First-principles data

Crystal; Space group; Theory; Remark; Result; experiment
orthorhombic SnSi₁₁; Pmm2; PET-OMAD-S (machine-learned potential); -; K0 82 GPa; -
tetragonal nickel monoboride; I4₁/amd; PET-MAD-S 1.6 (machine-learned potential); -; mean atomic volume 7.9 Å³ per atom; NiB (Cmcm): volume = 8.02 Å³/atom (diffraction)
monoclinic NaAlP₂Se₆; C2; HSE06+D3; -; average distance between each Se atom and its closest neighbour 2.199 Å; -
monoclinic K₄InI₃Br₂; C2/m; GAM; doubtful; hole effective mass (harmonic mean over directions) 0.600 m0; -